formula, space group, case, method, remark, result, expt.
Pd2Si, Fm-3m, "Ag substituting for Pd, 1 in 16", PBEsol, "doubtful: the average over energy may be far from the value at the Fermi level itself, and can even change the other way", density of states within about 0.4 eV of the Fermi energy 0.470 states/eV per atom, -
(11-20) InAlAsSb surface, R3m, 3.9 Å film, LDA, doubtful: it includes the strain energy of another functional's geometry, surface formation energy 0.4 J/m2, -
MoSSe, P-3m1, -, r2SCAN+D3(BJ), -, volume 19 Å³ per atom, -
Ga3AlSb4, Cm, -, PBEsol, -, formation enthalpy -0.1 eV per atom, -
BaIn2Al2, Imm2, -, PBE, -, density of states within about 0.4 eV of the Fermi energy 0.307 states/eV per atom, -
TaNbC2, Pm, -, MACE-MPA-0 (machine-learned potential), -, formation enthalpy -0.1 eV per atom, -
(11-20) PbCdSSe surface, P3m1, 4.1 Å film, HSE06@PBE, -, E_vac − E_CBM 4.1 eV, -
(11-20) alpha-Zr surface, P6_3/mmc, 8.0 Å film, PBEsol, -, surface formation energy 1.8 J/m2, "Zr (α (hcp), P63/mmc): mean surface energy = 1.9 J/m²"
ZnZr2, I4/mmm, "neutral V_Zn defect, 27-atom cell", LDA, -, density of states within about 0.4 eV of the Fermi energy 0.970 states/eV per atom, -
MgY2Ge2, P4/mbm, -, PBE, -, unit cell dimension a 7.280 Å; cell parameter along the c axis 4.248 Å, -
(11-20) MgHgSe2 surface, P3m1, 4.3 Å film, LDA, -, nearest-neighbor distance averaged over all atoms 2.501 Å; slab thickness between the outermost nuclei 2.688 Å; shortest nearest-neighbor distance 2.480 Å, -
Hf3CN2, P-3m1, -, PBEsol, -, unit cell dimension a 3.208 Å; cell parameter along the c axis 7.835 Å, -
BaSrAu4O8, I-4, -, PBE, -, volume 15 Å³ per atom, -
(010) HfTiN2 surface, Pmmn, 6.6 Å film, r²SCAN, -, nearest-neighbor distance averaged over all atoms 2.124 Å; slab thickness between the outermost nuclei 4.523 Å; shortest nearest-neighbor distance 2.009 Å, -
Na2GeO3, Cm, "Sb substituting for Ge, 1 in 6", LDA, -, net μ_spin per cell 0.926 μB; maximum local spin moment 0.169 μB, -
K5Ba2Sb3, I4/mmm, -, PBE+D4, -, volume 45 Å³ per atom, -
(001) Nb2HfO6 surface, P4_2/mnm, 9.0 Å film, PBEsol, -, nearest-neighbor distance averaged over all atoms 1.972 Å; slab thickness between the outermost nuclei 7.593 Å; shortest nearest-neighbor distance 1.913 Å, -
LiPd2Tl, I4/mmm, "Pb substituting for Tl, 1 in 8", MACE-MPA-0 (machine-learned potential), -, substitutional energy -0.1 eV, -
In2SbI, P63mc, "sheet, 1 layer", SevenNet-0 (machine-learned potential), doubtful: it includes the strain energy of another functional's geometry, formation enthalpy -0.2 eV per atom, -
alpha-alane (AlH3), -, "(11-20) surface, 4.5 Å film", HSE06@PBE, -, "calculated direct gap Eg,dir 4.190 eV", "bulk AlH3 (R-3c): optical gap = 3.72 eV (powder, UV-vis diffuse reflectance absorption edge)"
NaLiTa2O6, R3, -, PW91, doubtful, CBM effective mass 0.86 m0, -
Cd5S2Se2Te, I-4m2, -, PBEsol, -, unit cell dimension a 4.302 Å; cell parameter along the c axis 30.03 Å, -
TiTa3Al2C2, P3m1, "Ge substituting for C (next to 6 Ta), 1 in 8", MACE-MPA-0 (machine-learned potential), -, substitutional energy 4.8 eV, -
β-GaSe, P6_3/mmc, "2D slab, 1 layer", HSE06, -, ionization energy 6.3 eV, GaSe (phase not stated): ionisation energy = 5.4 eV
BiSbS3, Cm, "sheet, 2 layers", PBE+D3(BJ), doubtful, ionization energy 6.1 eV, -
AgCu3O2, R-3m, -, PW91, -, calculated band gap 0.7 eV, -
(100) Sr2ZrTiO6 surface, I4/m, 8.4 Å film, PBE+U, -, E_vac − E_CBM 2.6 eV, -
(100) Co2ZrSi2 surface, I4/mmm, 7.4 Å film, optB86b-vdW, -, electron work function 4.7 eV, -
AuBe5-type ZrCu5, -, "Ti_Zr defect, 1 in 4", PBEsol, -, unit cell dimension a 6.765 Å; ⟨d⟩ from the doped site to its 16 NNs 2.807 Å; ΔV/V (per-atom volumes) -1.340 %, -
InCu3O2, R-3m, -, WC, -, K0 66 GPa, -
MgZn2Se3, P3m1, "neutral V_Mg defect, 24-atom cell, from the pure elements", r²SCAN, -, formation energy E_f 5.2 eV, -
Ti3GeO8, Cm, "neutral V_O defect (site 6 of 8), 36-atom cell, from the pure elements", MACE-MPA-0 (machine-learned potential), -, formation energy E_f 3.9 eV, -